DFT results

At the DFT (r2SCAN) level, the (10-11) surface of CrSi2-type tantalum digermanide shows a surface energy of 1.44 J/m².
According to DFT (r2SCAN), Ba2Ca13Pt6In3 (space group No. 12) has a shear modulus of 19 GPa and a Young's modulus of 48 GPa.
At the DFT (r2SCAN) level, Li3Mn2SiTe6 (space group No. 5) shows a density of 4.25 g/cm³, a cohesive energy of 3.07 eV/atom and a states at Fermi level of 0.368 per eV per atom.
At the DFT (r2SCAN) level, Mg6Pd5HfBr36 (space group P321) shows a shear modulus of 6 GPa and a Young's modulus of 16 GPa.
According to DFT (r2SCAN), the (111) surface of Ti15W17 (space group No. 225) has a surface energy of 2.64 J/m².
According to hybrid DFT (HSE06), ordered Sc0.25Al0.75N (space group No. 31) has a theoretical band gap of 5.05 eV.
At the r2SCAN+rVV10 level, LiTlAgInS4 (space group No. 82) shows a formation energy of -0.66 eV per atom.
According to r2SCAN+rVV10, InRh12Sb10Se13 (space group P1) has a volume of 19.7 Å³ per atom.
At the hybrid DFT (HSE06) level, LiZn2F5 (space group No. 63) shows a theoretical band gap of 6.59 eV.
According to r2SCAN+rVV10, a neutral cadmium vacancy in Cd2Be3Se4S (space group No. 4) has a change of the net moment by a vacancy of 1.76 μB.
At the DFT (r2SCAN) level, the (012) surface of LaBi2Cu3O3Se3 (space group Pmmn) shows a surface energy of 0.52 J/m².
According to r2SCAN+rVV10, NbSe (niobium monoselenide) (space group No. 109) has a volume of 17.7 Å³ per atom.
At the hybrid DFT (HSE06) level, ZrRu3C (space group No. 221) shows a volume of 13.2 Å³ per atom.
According to r2SCAN+rVV10, Rb2MoO4 (rubidium molybdate) (space group No. 227) has a formation energy of -2.24 eV per atom. Experiment gives Rb2MoO4 (C2/m) a formation enthalpy of -1493.7 kJ/mol.
According to r2SCAN+rVV10, LiGdHg10Se4S8 (space group No. 1) has a shear modulus of 11 GPa and a Young's modulus of 30 GPa.
At the DFT (r2SCAN) level, V2NiPt5 (space group No. 123) shows a density of 16.58 g/cm³, an energy above competing phases of 20 meV/atom, a cohesive energy of 5.79 eV/atom and a states at Fermi level of 0.79 per eV per atom.
At the hybrid DFT (HSE06) level, Th2SnO5 (space group No. 164) shows a theoretical band gap of 2.99 eV.
According to DFT (LDA), Ag8ReSb7Te16 (space group No. 166) has a density of 7.98 g/cm³, an energy above competing phases of 83 meV/atom and a states at Fermi level of 0.46 per eV per atom.
At the DFT (r2SCAN) level, the (321) surface of Ba4Cd4Ge19 (space group No. 217) (remark: may be polar) shows a surface energy of 0.71 J/m².
At the r2SCAN+U level, polar corundum gallium ferrite shows a magnetic moment of 0.00 μB per atom. In the lab, FeGaO3 (orthorhombic Pc2_1n, Pna21) shows a saturation moment per atom of 0.09 μB (ceramic, 5 K, vibrating sample magnetometry).
At the DFT (r2SCAN) level, BaRhCu2Al2 (space group No. 129) shows a magnetic moment of 0.00 μB per atom.
According to DFT (r2SCAN), a neutral O vacancy in Sr3La5Al8O24 (space group Pm-3m) (O-rich) has a formation energy of 0.24 eV.
According to r2SCAN+rVV10, In4TiSe4S4 (space group No. 160) has a formation energy of -0.84 eV per atom.
According to DFT (r2SCAN), CaSb2O4 (space group No. 11) has a density of 4.81 g/cm³ and a cohesive energy of 4.67 eV/atom.